Calculated properties

alpha-tin monoxide, atomically thin sheet, 3-layer slab by LDA -> valence band maximum below the vacuum level 4.3 eV [measured: SnO (P4/nmm): ionisation energy 4.65 eV (film, p-type, measured in air, photoelectron spectroscopy in air)]
PdNiGeSi(010) surface in Pmn21, orthorhombic, 5.7 Å slab by GGA-PBE -> electron work function 4.7 eV
Bi2Te2S in R3m, rhombohedral, atomically thin sheet, 1 ML by LDA -> energy of cleavage 0.4 J/m^2
CaPbMo2O8 in I-4, neutral Ca-on-Mo antisite (site 2 of 2), 24-atom cell by HSE06@PBE -> calculated maximum bandgap in the neighbourhood of the Fermi energy 3.084 eV, calculated HOMO-LUMO energy gap ΔE_HL 3.084 eV
TiTaSi4(110) surface in F222, orthorhombic, 4.1 Å slab by GGA-PBEsol -> electron work function 4.2 eV
LiCa3MgB3N6 in R-3m by GGA-PBEsol -> transverse elastic wave velocity in the polycrystal 4.285 km s⁻¹, Θ_D (elastic) 624.2 K
Mo2Te3S in Cm, sheet, 2 layers by r2SCAN+rVV10 (remark: doubtful) -> valence band maximum below the vacuum level 4.5 eV
GaAs in I-4m2, neutral As vacancy, under +1% of biaxial strain in the (001) plane, 32-atom cell, As-rich by PET-MAD-S 1.6 (machine-learned potential) -> energy of formation 3.6 eV
HfO2 in Pca21, (100) surface, 10.4 Å film by GGA-PBEsol -> conduction band minimum below the vacuum level 3.0 eV [measured: HfO2 (phase not stated): electron affinity 2.7 eV]
AgCdAsS3 in Cc, monoclinic by r²SCAN -> mass density 4.801 g/cm3, average nearest-neighbor distance ⟨d_NN⟩ 2.354 Å, cell parameter a 6.688 Å, lattice parameter b 11.37 Å, lattice constant c 7.774 Å, lattice angle β of the conventional cell 113.6 degrees
Cu6GaSn in P-6m2 by r²SCAN -> formation energy 0.0 eV/atom
ordered In0.5Ga0.5As0.75Sb0.25 in R3m, rhombohedral by LDA -> calculated band gap 0.0 eV
CrVO4 (chromium vanadate) in I41md, tetragonal by SevenNet-0 (machine-learned potential) -> average volume per atom 10 Å^3/atom [measured: CrVO4 (Cmcm): volume 11.38 Å³/atom (diffraction)]
Ti3Co3GeSi2 in P-62m by GGA-PBEsol -> cell parameter a 5.976 Å, lattice constant c 3.734 Å, mass density 6.458 g/cm3, average nearest-neighbor distance ⟨d_NN⟩ 2.394 Å, average bond length from Co to its 12 closest atoms 2.630 Å
GeBi2Te4 in R-3m, rhombohedral, atomically thin sheet, 1 ML by HSE -> valence band maximum below the vacuum level 5.5 eV
α-quartz silica(0001) surface, 5.5 Å slab by HSE06@PBE -> conduction band minimum below the vacuum level 4.4 eV [measured: SiO2 (amorphous): electron affinity 0.9 eV (298 K)]
NbWMo2S8 in Cm, monoclinic, atomically thin sheet, 1 ML by rev-vdW-DF2 -> calculated band gap 0.0 eV
ZnInAlO4 in R3m, rhombohedral, neutral zinc vacancy defect, 49-atom supercell, elemental reference states by GGA-PBEsol (remark: doubtful: it includes the strain energy of another functional's geometry) -> energy of formation 6.5 eV
Pt2Si3(0001) surface in P63/mmc, hexagonal, 18.1 Å slab by GGA-PBE -> specific surface energy 1.1 J/m^2
ScGaAlInO6 in R3, rhombohedral, neutral aluminum antisite on the indium site, 40-atom supercell, elemental reference states by r2SCAN+rVV10 -> energy of formation -3.1 eV
Si2CGe(11-20) surface in P3m1, trigonal, 3.4 Å slab by GGA-PBE -> calculated band gap 0.0 eV
ordered Cd0.5Hg0.5Se0.25Te0.75 in R3m, rhombohedral by GGA-PBE -> average volume per atom 35 Å^3/atom
w-indium nitride(10-10) surface, 12.3 Å slab by PBE+D3 -> valence band maximum below the vacuum level 5.1 eV
chalcopyrite copper gallium diselenide(110) surface, 5.9 Å slab by GGA-PBE (remark: doubtful: it includes the strain energy of another functional's geometry) -> specific surface energy 0.3 J/m^2
Al2AsSb in P1, neutral Al vacancy (site 5 of 6), 24-atom cell, from the pure elements by LAK (remark: doubtful: it includes the strain energy of another functional's geometry) -> energy of formation 2.9 eV
KSbS2 in C2/c, (001) surface, 5.9 Å film by GGA-PBEsol -> specific surface energy 0.2 J/m^2
LiRhAl2 in Fm-3m, cubic by LAK -> mean density of states in a window of roughly ±0.4 eV centred on E_F 0.356 states/eV per atom
skutterudite EuRu4P12, neutral ruthenium antisite on the phosphorus site, supercell of 34 atoms by LDA -> total magnetic moment per cell 12.49 μB, largest on-site spin moment 6.577 μB
Ta2MoCo9 in R-3m, (0001) surface, 6.1 Å film by r²SCAN -> mean density of states in a window of roughly ±0.2 eV centred on E_F 1.191 states/eV per atom
diamond cubic silicon(111) surface, 12.6 Å film with H-terminated surfaces by r²SCAN -> conduction band minimum below the vacuum level 3.7 eV
wolframite-type indium niobate(001) surface, 5.2 Å slab by PW91 -> conduction band minimum below the vacuum level 4.7 eV
HfSn3O8 in Pmmm, orthorhombic, neutral oxygen vacancy defect (site 2 of 4), 24-atom supercell, elemental reference states by GGA-PBEsol -> energy of formation 4.2 eV